Task: estimate the r²SCAN result for LiVOsSi (lithium vanadium osmium silicide) (F-43m).
Answer: lattice parameter along the a axis 5.852 Å, density 9.155 g/cm³ and mean nearest-neighbour (NN) spacing 2.534 Å

Task: estimate the r²SCAN result for ScTiSnN (scandium titanium tin nitride) (P63mc).
Answer: lattice parameter along the a axis 3.203 Å, lattice parameter c 13.99 Å, density 6.028 g/cm³ and mean nearest-neighbour (NN) spacing 2.353 Å

Q: What does HSE give for Ga2Se2Te (I41md)?
A: The lattice parameter along the a axis is 7.359 Å, the lattice parameter c is 10.90 Å, the density is 4.781 g/cm³, the mean nearest-neighbour (NN) spacing is 2.458 Å, the minimum first-shell coordination distance d_min of Se is 2.430 Å and the longest Se bond length in the first coordination shell is 2.477 Å.
Experiment gives it a = 7.261, c = 10.72 Å (diffraction).

Task: estimate the r²SCAN result for IrAg2CuAl4 intermetallic (P3m1).
Answer: lattice parameter along the a axis 4.221 Å, lattice parameter c 8.139 Å, density 7.661 g/cm³, mean nearest-neighbour (NN) spacing 2.548 Å, minimum first-shell coordination distance d_min of Cu 2.437 Å and longest Cu bond length in the first coordination shell 2.872 Å

Task: estimate the r²SCAN result for Au3AgCu2 intermetallic (P4/mmm).
Answer: lattice parameter along the a axis 2.846 Å, lattice parameter c 11.46 Å, density 14.78 g/cm³ and mean nearest-neighbour (NN) spacing 2.717 Å

Task: estimate the GGA-PBEsol result for Cs2PbO3 (cesium lead oxide) (Cmc21).
Answer: lattice parameter along the a axis 11.31 Å, unit cell dimension b 7.708 Å, lattice parameter c 6.084 Å, density 6.524 g/cm³ and mean nearest-neighbour (NN) spacing 2.386 Å
Measurements on Cs2PbO3 (Cmc21) find a = 11.32, b = 7.84, c = 6.05 Å (on the paper's own axes).

Task: estimate the HSE result for BeCu2Cl4 (beryllium copper chloride) (I-42m) (at 16 GPa).
Answer: lattice parameter along the a axis 4.674 Å, density 4.222 g/cm³, mean nearest-neighbour (NN) spacing 2.032 Å, minimum first-shell coordination distance d_min of Cl 1.960 Å, longest Cl bond length in the first coordination shell 2.212 Å and volume strain εV -26.04 %

Task: estimate the r²SCAN result for MnRuP4 (manganese ruthenium phosphide) (P2/m).
Answer: lattice parameter along the a axis 5.079 Å, unit cell dimension b 2.826 Å, lattice parameter c 5.854 Å, density 5.531 g/cm³, mean nearest-neighbour (NN) spacing 2.277 Å and β angle of the conventional unit cell 90.45 °

Q: What does r²SCAN give for Rb2Ca2AsSb (P4mm)?
A: The lattice parameter along the a axis is 5.262 Å, the lattice parameter c is 8.249 Å, the density is 3.255 g/cm³, the mean nearest-neighbour (NN) spacing is 3.231 Å and the average bond length from Rb to its 14 closest atoms is 4.113 Å.

Q: What does HSE give for Y3Sc2InN6 (yttrium scandium indium nitride) (Cmmm)?
A: The lattice parameter along the a axis is 4.735 Å, the unit cell dimension b is 14.23 Å, the lattice parameter c is 4.709 Å, the density is 5.813 g/cm³ and the mean nearest-neighbour (NN) spacing is 2.315 Å.

Task: estimate the r²SCAN+D3(BJ) result for TiPtS3Se (P3m1) (-0.8% biaxial strain in the (0001) plane).
Answer: lattice parameter along the a axis 3.495 Å, lattice parameter c 11.19 Å, density 5.868 g/cm³, mean nearest-neighbour (NN) spacing 2.424 Å, minimum first-shell coordination distance d_min of Pt 2.385 Å and longest Pt bond length in the first coordination shell 2.465 Å

Task: estimate the r²SCAN result for CaNi2Ga (R-3m).
Answer: lattice parameter along the a axis 4.101 Å, lattice parameter c 14.70 Å, density 5.287 g/cm³ and mean nearest-neighbour (NN) spacing 2.480 Å

Q: What does r²SCAN+rVV10 give for Sn3TeSe5 (R3) (+0.75% biaxial strain in the (0001) plane)?
A: The lattice parameter along the a axis is 6.763 Å, the lattice parameter c is 18.86 Å, the density is 5.860 g/cm³, the mean nearest-neighbour (NN) spacing is 2.740 Å, the minimum first-shell coordination distance d_min of Sn is 2.718 Å and the longest Sn bond length in the first coordination shell is 2.909 Å.

Q: What does HSE give for CsRbAu2O4 (cesium rubidium gold oxide) (Amm2) (at 1 GPa)?
A: The lattice parameter along the a axis is 5.997 Å, the unit cell dimension b is 4.825 Å, the lattice parameter c is 12.50 Å, the density is 6.208 g/cm³, the mean nearest-neighbour (NN) spacing is 2.213 Å and the minimum first-shell coordination distance d_min of Cs is 2.894 Å.

Task: estimate the r²SCAN result for YNi4Ge (Cmmm).
Answer: lattice parameter along the a axis 5.005 Å, unit cell dimension b 8.290 Å, lattice parameter c 3.969 Å, density 7.994 g/cm³ and mean nearest-neighbour (NN) spacing 2.475 Å

Task: estimate the r²SCAN result for CsCdP (P-6m2).
Answer: lattice parameter along the a axis 4.430 Å, lattice parameter c 5.784 Å, density 4.667 g/cm³ and mean nearest-neighbour (NN) spacing 2.992 Å

Task: estimate the r²SCAN result for L12 Pd3Sn (Pm-3m).
Answer: lattice parameter along the a axis 4.001 Å, density 11.35 g/cm³ and mean nearest-neighbour (NN) spacing 2.829 Å
In experiments on it, a = 3.97 Å (cubic (fcc)).

Task: estimate the r²SCAN result for Al3As2Sb (Imm2) (+3% biaxial strain in the (010) plane).
Answer: lattice parameter along the a axis 4.257 Å, unit cell dimension b 12.21 Å, lattice parameter c 6.015 Å, density 3.745 g/cm³, mean nearest-neighbour (NN) spacing 2.518 Å and minimum first-shell coordination distance d_min of Sb 2.680 Å

Task: estimate the r²SCAN result for inverse Heusler Mn2RuSn.
Answer: lattice parameter along the a axis 6.310 Å, density 8.714 g/cm³, mean nearest-neighbour (NN) spacing 2.732 Å, minimum first-shell coordination distance d_min of Sn 2.732 Å and longest Sn bond length in the first coordination shell 2.732 Å

Task: estimate the GGA-PBEsol result for VCrIr3Mn3 intermetallic (P-6m2) (+2% uniaxial strain along [11-20]).
Answer: lattice parameter along the a axis 5.247 Å, lattice parameter c 4.098 Å, density 14.17 g/cm³, mean nearest-neighbour (NN) spacing 2.525 Å, minimum first-shell coordination distance d_min of Cr 2.499 Å and longest Cr bond length in the first coordination shell 2.676 Å

Task: estimate the r²SCAN result for TiSn intermetallic (P63/mmc).
Answer: lattice parameter along the a axis 3.916 Å, lattice parameter c 6.695 Å, density 6.221 g/cm³ and mean nearest-neighbour (NN) spacing 2.813 Å

Task: estimate the r²SCAN result for ZrTi2PdO (zirconium titanium palladium oxide) (I4/mcm).
Answer: lattice parameter along the a axis 5.626 Å, lattice parameter c 9.267 Å, density 7.006 g/cm³ and mean nearest-neighbour (NN) spacing 2.246 Å

Task: estimate the HSE result for ScAg2GaS4 (I-4).
Answer: lattice parameter along the a axis 5.767 Å, lattice parameter c 11.13 Å, density 4.117 g/cm³ and mean nearest-neighbour (NN) spacing 2.380 Å

Q: What does r²SCAN give for Ba4N2HBr (R-3m) (-1.5% biaxial strain in the (0001) plane)?
A: The lattice parameter along the a axis is 4.015 Å, the lattice parameter c is 44.91 Å, the density is 5.229 g/cm³, the mean nearest-neighbour (NN) spacing is 2.877 Å, the minimum first-shell coordination distance d_min of Br is 3.442 Å and the longest Br bond length in the first coordination shell is 3.442 Å.

Task: estimate the r²SCAN result for PtAu5 intermetallic (Cmmm) (-1.2% biaxial strain in the (100) plane).
Answer: lattice parameter along the a axis 4.251 Å, unit cell dimension b 11.93 Å, lattice parameter c 4.025 Å, density 19.20 g/cm³, mean nearest-neighbour (NN) spacing 2.818 Å and minimum first-shell coordination distance d_min of Au 2.812 Å

Task: estimate the r²SCAN result for CsGaSe2 (cesium gallium selenide) (C2).
Answer: lattice parameter along the a axis 13.09 Å, unit cell dimension b 7.636 Å, lattice parameter c 6.284 Å, density 3.820 g/cm³, mean nearest-neighbour (NN) spacing 2.721 Å and β angle of the conventional unit cell 93.72 °

Q: What does GGA-PBEsol give for Ag2Ga2GeO6 (C2/m)?
A: The lattice parameter along the a axis is 5.091 Å, the unit cell dimension b is 8.832 Å, the lattice parameter c is 6.329 Å, the density is 6.255 g/cm³, the mean nearest-neighbour (NN) spacing is 1.953 Å and the β angle of the conventional unit cell is 102.3 °.

Task: estimate the r²SCAN result for Sn2GeSi9 (P3m1) (-1.2% uniaxial strain along [0001]).
Answer: lattice parameter along the a axis 3.974 Å, lattice parameter c 19.57 Å, density 3.490 g/cm³, mean nearest-neighbour (NN) spacing 2.395 Å, minimum first-shell coordination distance d_min of Sn 2.506 Å and longest Sn bond length in the first coordination shell 2.580 Å

Task: estimate the GGA-PBEsol result for La2O2ClBr (P4mm).
Answer: lattice parameter along the a axis 4.086 Å, lattice parameter c 7.130 Å, density 5.932 g/cm³ and mean nearest-neighbour (NN) spacing 2.648 Å

Q: What does HSE give for AgBGeO4 (I-4)?
A: The lattice parameter along the a axis is 4.875 Å, the lattice parameter c is 7.067 Å, the density is 5.050 g/cm³ and the mean nearest-neighbour (NN) spacing is 1.641 Å.

Q: What does r²SCAN give for PdNi2Ga intermetallic (P4/mmm) (+0.8% biaxial strain in the (110) plane)?
A: The lattice parameter along the a axis is 3.653 Å, the lattice parameter c is 3.740 Å, the density is 9.768 g/cm³, the mean nearest-neighbour (NN) spacing is 2.565 Å, the minimum first-shell coordination distance d_min of Ga is 2.565 Å and the longest Ga bond length in the first coordination shell is 2.614 Å.

Task: estimate the r²SCAN result for Pd2AgSn2 (P3m1).
Answer: lattice parameter along the a axis 4.465 Å, lattice parameter c 5.639 Å, density 9.518 g/cm³ and mean nearest-neighbour (NN) spacing 2.714 Å